crystal & space group & method & remark & result & measured \\
\hline
LaCdZn$_{2}$P$_{3}$ & P6$_{3}$mc, no. 186 & PBEsol & - & calculated minimum direct band gap 0.86 eV & - \\
Co$_{3}$AlO$_{6}$ & R3, no. 146 & r2SCAN & - & calculated minimum direct band gap 1.67 eV & - \\
Na2BeSi5 & I-42d & HSE06 & - & calculated minimum direct band gap 1.05 eV & - \\
Be$_{2}$TeSe & I$\bar{4}$2d, no. 122 & HSE06+D3 & - & calculated minimum direct band gap 2.82 eV; bandgap calculated with spin–orbit coupling (SOC) 2.60 eV; theoretical density 4.99 g/cm3; energy above the convex hull of competing phases 25 meV atom⁻¹ & - \\
CrRh$_{3}$O$_{6}$ & R$\bar{3}$, no. 148 & HSE06 & - & calculated minimum direct band gap 3.01 eV & - \\
LaTa$_{3}$O$_{6}$ & P6$_{3}$/mcm, no. 193 & HSE06 & - & calculated minimum direct band gap 2.33 eV; bandgap calculated with spin–orbit coupling (SOC) 2.13 eV; theoretical density 9.59 g/cm3; energy above the convex hull of competing phases 18 meV atom⁻¹ & - \\
Rb$_{2}$PdBi$_{2}$ & Cmcm, no. 63 & HSE06 & - & calculated minimum direct band gap 1.05 eV & - \\
CsSnCl3 & Pna21 & HSE06 & - & calculated minimum direct band gap 3.20 eV & CsSnCl3 (cubic perovskite, Pm-3m): band gap 2.83 eV (powder, 300 K, UV-visible diffuse reflectance) \\
CsHgGaSe$_{3}$ & C2/c, no. 15 & HSE06 & - & calculated minimum direct band gap 2.02 eV & - \\
KB3Se5 & P21212 & r2SCAN & - & calculated minimum direct band gap 2.76 eV & - \\
HgZn$_{2}$Se$_{3}$ & I$\bar{4}$m2, no. 119 & HSE06 & - & calculated minimum direct band gap 1.31 eV & - \\
alpha-GaF$_{3}$ & - & HSE06 & - & calculated minimum direct band gap 7.77 eV & band gap 9.6 eV (rhombohedral) \\
HgS$_{2}$ & Pa$\bar{3}$, no. 205 & HSE06 & - & calculated minimum direct band gap 0.78 eV & - \\
Ag$_{4}$Cd$_{4}$Ga$_{3}$AlTe$_{6}$Se$_{6}$ & P1, no. 1 & r2SCAN & - & calculated minimum direct band gap 0.91 eV & - \\
CaMn$_{3}$O$_{4}$ & Pm$\bar{3}$m, no. 221 & r²SCAN+U & - & calculated minimum direct band gap 2.66 eV & - \\
Rb2Sn4TeI8 & I4/m & HSEsol & - & calculated minimum direct band gap 2.44 eV; bandgap calculated with spin–orbit coupling (SOC) 2.06 eV; theoretical density 4.88 g/cm3; energy above the convex hull of competing phases 35 meV atom⁻¹ & - \\
Sc4C3 & I-43d & HSE06 & - & calculated minimum direct band gap 1.01 eV & - \\
Mg$_{6}$BiSbN$_{2}$ & Fm$\bar{3}$m, no. 225 & HSE06 & - & calculated minimum direct band gap 1.55 eV & - \\
CsSiCl3 & R3m & HSE06 & - & calculated minimum direct band gap 3.23 eV & - \\
KNaRuOsO$_{6}$ & P6$_{3}$mc, no. 186 & HSE06 & - & calculated minimum direct band gap 1.18 eV & - \\
RbErHgCl$_{6}$ & P312, no. 149 & HSE06 & 4f levels left out & calculated minimum direct band gap 4.17 eV; bandgap calculated with spin–orbit coupling (SOC) 4.10 eV & - \\
Ga$_{2}$Al$_{3}$SeI$_{9}$ & P1, no. 1 & HSE06 & - & calculated minimum direct band gap 4.22 eV & - \\
DySBr & Pmmn, no. 59 & HSE06 & 4f levels left out & calculated minimum direct band gap 3.75 eV; bandgap calculated with spin–orbit coupling (SOC) 3.69 eV & - \\
TiO$_{2}$ & C2/m, no. 12 & HSE06 & - & calculated minimum direct band gap 4.66 eV & TiO2 (anatase, I41/amd): smallest direct gap 3.98 eV (experiment quoted from earlier work) \\